First-principles data

Task: estimate the HSE12s result for BaIrO2 (space group Cmcm) (+2% biaxial strain in the (010) plane).
Answer: calculated band gap 0.00 eV

Q: What does r2SCAN+rVV10 give for titanium (space group P6/mmm, no. 191) ([11-20], [1-100] shear strain component = +1.2%)?
A: The calculated band gap is 0.00 eV.
Experiment gives unstrained Ti (P63/mmc) a band gap of 0 eV (a metal, no gap).

Q: What does HSE06 give for Ta3MoCo2Cu2 (space group P4mm, no. 99)?
A: The calculated band gap is 0.00 eV.

Q: What does N12 give for Bi3As5Te6 (space group Pm, no. 6) ((001) in-plane biaxial strain of +2%)?
A: The calculated band gap is 0.00 eV.

Task: estimate the LDA result for Ge4Zn2O4Br3Cl (space group P1, no. 1) (at a pressure of 8 GPa).
Answer: calculated band gap 1.77 eV

Q: What does LDA (VWN) give for ZrSnSe2Te2 (space group P2/m, no. 10)?
A: The calculated band gap is 0.00 eV.

Q: What does r2SCAN+rVV10 give for Ca2MnBr6 (space group R-3, no. 148)?
A: The calculated band gap is 3.42 eV.

Q: What does r2SCAN give for A15 V3Si (space group Pm-3n) (+0.75% uniaxial strain along [111])?
A: The calculated band gap is 0.00 eV.
Experiment gives unstrained V3Si (Pm-3n) a band gap of 0 eV (a metal, no gap).

Q: What does LDA give for RbKTe5 (space group Cm)?
A: The calculated band gap is 0.00 eV.

Task: estimate the PBEsol result for Ta2Ag (space group Fmmm, no. 69) (same cell size and shape as Ta2Zn).
Answer: calculated band gap 0.00 eV

Q: What does r2SCAN give for MnNiGe (space group P63/mmc, no. 194)?
A: The calculated band gap is 0.00 eV.

Task: estimate the PBEsol result for SrPtPb6 (space group P4/mmm, no. 123).
Answer: calculated band gap 0.00 eV